TaSb$_2$VO$_{10}$ in Amm2, #38, +1.5% biaxial strain in the (010) plane by PBEsol -> lattice constant a 7.040 Å, lattice constant b 6.869 Å, lattice constant c 9.454 Å, density 4.616 g/cm³, mean distance to the nearest neighbour 1.849 Å, shortest distance from Sb to its first shell of neighbours 1.895 Å
HgCdSe$_2$ in R3m, #160, -1% biaxial strain in the (0001) plane by r²SCAN -> lattice constant a 4.320 Å, lattice constant c 21.51 Å, density 6.747 g/cm³, mean distance to the nearest neighbour 2.656 Å, shortest distance from Se to its first shell of neighbours 2.649 Å, longest distance from Se to its first shell of neighbours 2.672 Å
In$_3$GaO$_6$ in Pm, #6, +3% uniaxial strain along [100] by PBEsol -> lattice constant a 6.090 Å, lattice constant b 3.352 Å, lattice constant c 6.488 Å, density 6.734 g/cm³, mean distance to the nearest neighbour 2.038 Å, shortest distance from O to its first shell of neighbours 1.877 Å
PbSiC$_2$ in R3m, #160 by PBE -> lattice constant a 3.419 Å, lattice constant c 17.04 Å, density 7.490 g/cm³, mean distance to the nearest neighbour 1.983 Å, shortest distance from Si to its first shell of neighbours 1.844 Å, longest distance from Si to its first shell of neighbours 2.047 Å
FeV$_4$Li$_3$O$_{12}$ in C2, #5 by PBE+U -> lattice constant a 10.80 Å, lattice constant b 8.532 Å, lattice constant c 5.643 Å, β of the conventional cell 112.0 °
Hf2ZrSe6, sheet by PBEsol -> lattice constant a 6.440 Å, mean distance to the nearest neighbour 2.657 Å, height between the outermost atoms 3.147 Å, shortest distance from Se to its first shell of neighbours 2.654 Å, longest distance from Se to its first shell of neighbours 2.676 Å
epsilon-V$_4$Ag$_2$O$_{11}$ by PBE -> lattice constant a 15.60 Å, lattice constant b 3.556 Å, lattice constant c 9.574 Å, density 4.646 g/cm³, mean distance to the nearest neighbour 1.793 Å, β of the conventional cell 126.7 ° [expt.: a = 15.48, b = 3.582, c = 9.537 Å (on the paper's own axes)]
ZrSc$_2$PbO$_6$ in I-42m, #121 by PBEsol -> lattice constant a 5.498 Å, lattice constant c 8.186 Å, density 6.500 g/cm³, mean distance to the nearest neighbour 2.137 Å
WZn$_6$O$_8$ in Fm-3m, #225, at 4 GPa by LDA -> lattice constant a 8.475 Å, density 7.682 g/cm³, mean distance to the nearest neighbour 2.055 Å, shortest distance from Zn to its first shell of neighbours 2.119 Å, longest distance from Zn to its first shell of neighbours 2.123 Å, change in volume -2.715 %
Ni$_4$CoSi$_{10}$ in R-3m, #166, -2.4% biaxial strain in the (0001) plane by LDA -> lattice constant a 3.682 Å, lattice constant c 47.03 Å, density 5.185 g/cm³, mean distance to the nearest neighbour 2.268 Å, shortest distance from Ni to its first shell of neighbours 2.265 Å, longest distance from Ni to its first shell of neighbours 2.370 Å
BaZnF4 in Cmc21 by r²SCAN -> lattice constant a 4.212 Å, lattice constant b 14.50 Å, lattice constant c 5.822 Å, density 5.206 g/cm³, mean distance to the nearest neighbour 2.107 Å [expt.: a = 4.191, b = 14.513, c = 5.836 Å (10 K, diffraction, on the paper's own axes)]
ScInO3 in R3c, -3% biaxial strain in the (0001) plane by PBE -> lattice constant a 5.295 Å, lattice constant c 15.06 Å, density 5.662 g/cm³, mean distance to the nearest neighbour 2.059 Å, shortest distance from Sc to its first shell of neighbours 2.043 Å, longest distance from Sc to its first shell of neighbours 2.205 Å
VSiC$_2$ in P6$_3$mc, #186, -2.25% uniaxial strain along [1-100] by r²SCAN -> lattice constant a 3.052 Å, lattice constant c 10.55 Å, density 3.965 g/cm³, mean distance to the nearest neighbour 1.889 Å, shortest distance from Si to its first shell of neighbours 1.857 Å, longest distance from Si to its first shell of neighbours 1.922 Å
Tl2ClI in Amm2, -4.5% uniaxial strain along [100] by PBEsol -> lattice constant a 4.682 Å, lattice constant b 4.651 Å, lattice constant c 12.34 Å, density 7.059 g/cm³, mean distance to the nearest neighbour 3.072 Å, shortest distance from Cl to its first shell of neighbours 2.917 Å
SnAgAu$_2$ in Amm2, #38 by PBEsol -> lattice constant a 4.732 Å, lattice constant b 5.967 Å, lattice constant c 10.42 Å, density 14.01 g/cm³, mean distance to the nearest neighbour 2.893 Å, shortest distance from Au to its first shell of neighbours 2.880 Å
PbAs2S4 in Pnma, -2.25% uniaxial strain along [001] by PBE -> lattice constant a 9.592 Å, lattice constant b 3.764 Å, lattice constant c 18.16 Å, density 4.917 g/cm³, mean distance to the nearest neighbour 2.425 Å, shortest distance from As to its first shell of neighbours 2.276 Å [expt.: PbAs2S4 (Pnma): a = 7.89, b = 4.19, c = 19.62 Å (diffraction, on the paper's own axes); unstrained PbAs2S4 (sartorite, P21/c): density = 4.98 g/cm³]